DFT results

At the r2SCAN level, WTiRh6 (P-6m2) shows a calculated density of 12.61 g/cm^3, an average nearest-neighbor distance of 2.684 Å, a unit cell dimension a of 5.443 Å, a c-axis length of 4.360 Å and an avg. NN distance at the Ti site (12 neighbors) of 2.709 Å. At the r2SCAN level, CsZnSb (P-6m2) shows a calculated band gap of 0.78 eV. According to HSE06, TiNbSn2As2 (P4mm) has a density of states within about 0.2 eV of the Fermi energy of 0.203 states/eV per atom. According to rSCAN, ZrAuIn (P63mc) has a density of states within about 0.2 eV of the Fermi energy of 0.267 states/eV per atom. According to rev-vdW-DF2, Ti4SiCN2 (Pmm2) (remark: doubtful: it includes the strain energy of another functional's geometry) has a ΔE_f of -0.90 eV atom⁻¹. At the PBEsol level, Li3BiTe4 (Cmmm) shows a B_0 of 40 GPa. According to MACE-MPA-0 (machine-learned potential), NbInO2 (R-3m) has a minimum optical phonon frequency ω_min at the Γ point (imaginary modes negative) of 53.58 cm⁻¹. At the r2SCAN+D3(BJ) level, Ti3GeO8 (Pmmm) shows a minimum optical phonon frequency ω_min at the Γ point (imaginary modes negative) of -39.59 cm⁻¹, a direction-averaged optical dielectric constant of 6.192 and a long-wavelength index of refraction (isotropic average) of 2.489. According to PBEsol, KBiF4 (I41/amd) has a volume per atom of 16.1 Å³/atom. At the GW (G0W0 from HSE06) level, Mg3Cd3S4Se2 (P4mm) shows a calculated band gap of 1.85 eV. According to r2SCAN+rVV10, ordered In0.8Al0.2P0.2As0.8 (Imm2) (at 4.5 GPa) has a calculated E_g (direct) of 1.045 eV. According to Stillinger-Weber (force field), ordered ZnSe0.5S0.25Te0.25 (Cm) has a volume per atom of 23.6 Å³/atom. According to r2SCAN, ordered Hf0.5Zr0.5Rh2 (F-43m) (remark: without LO-TO splitting) has an ω_max(Γ) of 312 cm⁻¹. According to PBEsol, La3YS6 (P3m1) (-0.5% (11-20) biaxial strain) (remark: without LO-TO splitting) has an ω_max(Γ) of 296 cm⁻¹. At the r2SCAN level, Y2BiSbS6 (Pm) shows a calculated density of 4.887 g/cm^3, an average nearest-neighbor distance of 2.651 Å, a unit cell dimension a of 7.549 Å, a lattice parameter b of 4.061 Å, a c-axis length of 7.783 Å and a conventional unit-cell parameter β of 93.34 degrees. According to HSE06, La4GeP (P4/mmm) has a calculated band gap of 0.00 eV. As measured, unstrained InSb (F-43m) has a volume of 33.98 Å³/atom (diffraction). According to LAK, zinc-blende InSb (uniaxial strain ε = -2% along [110]) has a volume per atom of 37.2 Å³/atom. According to PBEsol, NbZnPt2 (P4/mmm) has a minimum optical phonon frequency ω_min at the Γ point (imaginary modes negative) of 52.98 cm⁻¹. Measurements on SiC (R3m) at ambient pressure find a volume of 10.33 Å³/atom (diffraction). According to r2SCAN, SiC (Imm2) (at 15 GPa) has a volume per atom of 10.2 Å³/atom. At the r2SCAN+D3(BJ) level, RbBeCl3 (Cmc21) (uniaxial strain ε = +2.4% along [001]) shows a calculated band gap of 6.21 eV. At the PBEsol level, ordered Cd0.4Hg0.6Te (R3m) shows a minimum optical phonon frequency ω_min at the Γ point (imaginary modes negative) of 16.64 cm⁻¹. According to PBEsol, Ge4As7N (R3) has a minimum optical phonon frequency ω_min at the Γ point (imaginary modes negative) of 42.45 cm⁻¹. According to r2SCAN+rVV10, TaRu5 (Cmmm) has a ΔE_f of -0.10 eV atom⁻¹. According to PET-OMat-S (machine-learned potential), Hg6S2Se3Te (P3m1) has a B_0 of 41 GPa.